Calculated properties

HSE06 run on VCl₃ in No. 2 finished: calculated E_gap = 2.85 eV; vs experimental value: VCl3 (R-3): band gap = 2.08 eV (film, 1 layer, 4.3 K, scanning tunnelling spectroscopy)
r2SCAN run on Y₂RhGa₂ in No. 12 finished: reflectivity for light of wavelength 450 nm = 47 %, reflectivity for light of wavelength 550 nm = 50 %, reflectivity for light of wavelength 633 nm = 53 %, reflectivity for light of wavelength 650 nm = 53 %